{"formula": "ordered Mg2.5Hg0.5Ga", "sg": "I4/mcm, no. 140", "xc": "DFT (r2SCAN)", "formation energy [eV atom⁻¹]": -0.12}
{"formula": "CaLu2Mg2Ti3O12", "sg": "I4_1/acd, no. 142", "xc": "DFT (r2SCAN)", "formation energy [eV atom⁻¹]": -3.43}
{"formula": "Rb2Na2Sn2Sb2BrCl", "sg": "P-3m1, no. 164", "xc": "HSE06+D3", "formation energy [eV atom⁻¹]": -0.99}
{"formula": "NaSi2P3", "sg": "Cmc2_1, no. 36", "xc": "hybrid DFT (HSE06)", "formation energy [eV atom⁻¹]": -0.25}
{"formula": "GeSe", "sg": "Cmcm", "measured": "GeSe (Pnma): formation enthalpy -50.3 kJ/mol (298.15 K, fluorine combustion calorimetry)", "xc": "r2SCAN+D4", "formation energy [eV atom⁻¹]": -0.22}
{"formula": "CaRhAl4", "sg": "Pmma, no. 51", "xc": "DFT (r2SCAN)", "formation energy [eV atom⁻¹]": -0.64}
{"formula": "Cs4HgGa2GeTe8", "sg": "Cc, no. 9", "xc": "DFT (r2SCAN)", "formation energy [eV atom⁻¹]": -0.78}
{"formula": "In2Ga3O7", "sg": "R-3m, no. 166", "xc": "DFT (r2SCAN)", "formation energy [eV atom⁻¹]": -1.84}
{"formula": "MgO2", "sg": "P-6m2, no. 187", "measured": "MgO2 (Pa-3): formation enthalpy -622 kJ/mol (298 K)", "xc": "DFT (r2SCAN)", "formation energy [eV atom⁻¹]": -1.63}
{"formula": "TaMn2", "sg": "P63/mmc", "measured": "formation enthalpy -43.51 kJ/mol, or -0.1503 eV/atom (C14 Laves, MgZn2-type, high-temperature direct synthesis calorimetry)", "xc": "r2SCAN+rVV10", "formation energy [eV atom⁻¹]": -0.12}
{"formula": "CuAsTe2", "sg": "Cc, no. 9", "xc": "r2SCAN+rVV10", "formation energy [eV atom⁻¹]": 0.06}
{"formula": "LiSr2AlSn2", "sg": "Ibam, no. 72", "xc": "DFT-PBEsol", "formation energy [eV atom⁻¹]": -0.57}